Formula; Space group; Case; experiment; Functional; Remark; Result
fluorite-type CoSi2; -; +1.6% biaxial strain in (001), no Poisson relaxation; -; MACE-MPA-0 (machine-learned potential); without LO-TO splitting; highest-frequency Γ mode without LO–TO splitting 306 cm⁻¹
Cd5HgTe6; C2/m; -; -; PW91; -; electronic density of states near the Fermi level (within about 0.4 eV) 0.212 states/eV per atom
In4AlGaAs6; C222; -; -; DFT-HSE06; -; computed bandgap energy 0.58 eV
Al2AsSb; P3m1; -; -; RPBE; doubtful: the gap is so narrow that the bands may be inverted; harmonic mean of the directional hole effective masses 0.202 m_0
Ti2CoNiSi2; Amm2, #38; -; -; DFT-PBEsol; -; formation energy per atom -0.87 eV per atom
Ca2Fe2OS2F2; I4/mmm; -; -; PET-OMat-S (machine-learned potential); without LO-TO splitting; highest-frequency Γ mode without LO–TO splitting 576 cm⁻¹
SnZnO2; P-6m2; -; -; DFT-PBEsol; -; "electronic density of states near the Fermi level (within about 0.2 eV) 0.194 states/eV per atom; average Fermi velocity 5.163 10⁵ m/s"
C; -; sheet, +4.8% biaxial strain in its plane; -; GFN1-xTB (tight binding); -; "elastic strain energy 158.3 meV/atom; average in-plane stress σ_2D (+ tensile, − compressive) 18.04 N/m"
SbNbC2; P63mc, #186; -; -; PET-MAD-S 1.6 (machine-learned potential); "doubtful: it relaxed to a cell whose proportions differ from the given one's by over 8%; without LO-TO splitting"; highest-frequency Γ mode without LO–TO splitting 709 cm⁻¹
HfZr2SiO8; I-4, #82; at 5 GPa; -; DFT-PBE; doubtful; electron band mass 2.82 m_0
LaScS3; Pnma, #62; (010) biaxial strain, ε = -2.25%; -; DFT-PBEsol; doubtful; electron band mass 0.54 m_0
tetragonal CrB; I41/amd, #141; -; CrB (Cmcm): volume 8.50 Å³/atom (diffraction); DFT-PBEsol; -; V/N 8.1 Å^3/atom
PdTaNbSe6; Cm, #8; (001) biaxial strain, ε = -0.75%; -; r²SCAN+rVV10; -; computed bandgap energy 0.00 eV
Ir3Co; Cmmm; +1.5% biaxial strain in the (001) plane; -; DFT-PBEsol; -; computed bandgap energy 0.00 eV
cubic GaAs; -; (001) biaxial strain, ε = +1.5%; -; Tersoff (force field); -; minimum optical phonon frequency ω_min at the Γ point (imaginary modes negative) 337.2 cm⁻¹
ordered Ta0.5Nb0.5N; P-6m2, #187; -; -; DFT-r2SCAN; -; electronic density of states near the Fermi level (within about 0.2 eV) 0.046 states/eV per atom